DFT (r2SCAN) gives KLiSmTaO5 (space group No. 129) a crystal density of 6.21 g cm⁻³ and an E_compound − E_competing phases of -10 meV/atom. DFT (r2SCAN) predicts that La4Ru (space group I41/amd) has a crystal density of 6.30 g cm⁻³, an E_compound − E_competing phases of -44 meV/atom, a cohesive energy Ec of 4.65 eV per atom and a total density of states (TDOS) at EF of 1.03 per eV per atom. DFT (r2SCAN) gives Pr3Ni6Si2 (space group No. 229) a r.m.s. velocity on the Fermi surface of 1.79 10⁵ m/s, a plasma frequency along the a axis of 1.34 eV, a b-axis plasma energy ħω_p of 1.34 eV and a Drude plasma frequency for E ∥ c of 1.34 eV. r²SCAN+U predicts that ReO3-type UO3 has a magnetic moment per atom of 0.00 μB/atom. DFT (r2SCAN) predicts that HfSe (space group No. 225) has a crystal density of 10.84 g cm⁻³, a cohesive energy Ec of 5.24 eV per atom and a total density of states (TDOS) at EF of 0.662 per eV per atom. the study of doping limits (r²SCAN+rVV10, against HSE06's band edges) gives Ag2Ga2Te3S (space group C2) an n-type Fermi-level limit below EC of 0.569 eV and a p-type doping limit above the VBM of -0.15 eV. r²SCAN+rVV10 predicts that YBO3 (space group No. 62) has a bulk modulus B0 of 134 GPa. As measured, YBO3 (monoclinic pseudo-vaterite, C2/c) has a bulk modulus of 164 GPa (high-pressure powder XRD). r²SCAN+U predicts that Zn2Fe(PO4)2 (space group No. 147) has a crystal density of 3.97 g cm⁻³ and an E_compound − E_competing phases of 5 meV/atom. DFT (r2SCAN) predicts that Zr4Zn2O (space group No. 12) has an elongation of the Wulff shape of 1.02, a flatness of the Wulff polyhedron of 1.11, a fraction of the Wulff shape covered by the predominant {hkl} family of 22 %, a mean specific surface energy of the Wulff polyhedron of 1.69 J m⁻², a formation energy E_f of 5 nm NPs of -0.783 eV per atom and an equilibrium morphology sphericity of 0.95. DFT (r2SCAN) predicts that Ta11Pt4 (space group No. 136) has a formation energy per atom of -0.47 eV per atom. HSE06+D3 predicts that InGa35Se36 (space group P3m1) has a theoretical band gap of 1.76 eV. DFT (r2SCAN) gives La3NbO7 (space group No. 63) a crystal density of 6.27 g cm⁻³, an E_compound − E_competing phases of -33 meV/atom and a cohesive energy Ec of 7.04 eV per atom. DFT (r2SCAN) predicts that Ca2Pt2Sb (space group No. 71) has a theoretical band gap of 0.00 eV. DFT (r2SCAN) predicts that the (001) surface plane of alpha-WO3 (space group No. 129) has an ionization potential of 7.93 eV. DD-r²SCANH with spin-orbit coupling gives Zn3SeS2 (space group No. 9) a theoretical band gap of 3.43 eV. r²SCAN+rVV10 predicts that the (0001) surface plane of BiAlTeO6 (space group No. 149) has an electron affinity χ from a semilocal functional of 2.15 eV and an ionization potential (semilocal DFT) of 5.24 eV.